First-principles data

formula; space group; system; theory; remark; result; experiment
orthorhombic As2BaZn2; -; -; the study of doping limits (r²SCAN, against HSE06's band edges); -; "n-type doping limit below the conduction band minimum 0.003 eV; E_pin(p-type) − E_VBM -0.90 eV"; -
gallium aluminum nitride (Ga2AlN3); #36; (100) slab; r²SCAN+rVV10; -; "semilocal IP 6.28 eV; semi-local DFT electron affinity (EA) 3.09 eV"; -
Al2GeN4Zn; #31; (010) slab; r²SCAN; -; E_surf 1.98 J/m^2; -
BaCaS2; P4/mmm; -; HSE; -; computed minimum direct band gap 3.20 eV; -
scandium platinum silicide (Sc2PtSi3); #11; (001) slab, slab: large; the study of adsorption in BEEF-vdW (on RPBE's structures); -; "standard deviation of the hydrogen adsorption energy over the BEEF-vdW ensemble 0.07 eV; BEEF-vdW ensemble standard deviation of the CH3 adsorption energy 0.10 eV; σ_BEEF-vdW(ΔE_ads(H) − ΔE_ads(CH3)) 0.05 eV"; -
N48TeW7Zr24; #8; -; r²SCAN; -; net magnetization 0.00 μB/atom; -
bismuth phosphide (BiP5); #11; -; r²SCAN+rVV10; -; "mass density 4.64 g cm⁻³; atomisation energy per atom 3.36 eV atom⁻¹; DOS at E_F 0.03 per eV per atom"; -
ZrAl4C4; P-3m1; -; r²SCAN; -; atomic volume 11.8 Å³/atom; -
O7Pr3Sb; #63; -; HSE; 4f levels left out; computed E_g 4.64 eV; -
zirconium aluminum carbide (Zr4AlC2); #63; (023) slab; r²SCAN; -; work function φ 3.55 eV; -
Ca-Co-Ga compound Ca3Co4Ga4; #217; -; r²SCAN; -; atomic volume 18.2 Å³/atom; -
potassium sodium antimonide (KNa2Sb); #225; -; r²SCAN+rVV10; -; net magnetization 0.00 μB/atom; -
niobium selenide (Nb3Se4); #176; -; r²SCAN+rVV10; -; net magnetization 0.00 μB/atom; -
niobium nickel arsenide (NbNiAs); #62; -; r²SCAN+rVV10; -; heat of formation -0.61 eV atom⁻¹; -
GeIn2Na2Se6; #9; -; HSE; -; "computed minimum direct band gap 2.44 eV; computed band-gap energy (incl. SOC) 2.34 eV"; band gap 2.47 eV (powder, UV-vis-NIR diffuse reflectance), optical gap 2.47 eV (at an unstated temperature)
magnesium indium telluride (MgIn2Te4); #82; -; the study of doping limits (r²SCAN+rVV10, against HSE06's band edges); -; "n-type doping limit below the conduction band minimum 0.44 eV; E_pin(p-type) − E_VBM 0.80 eV; larger of the n-type and p-type doping limits 0.80 eV"; -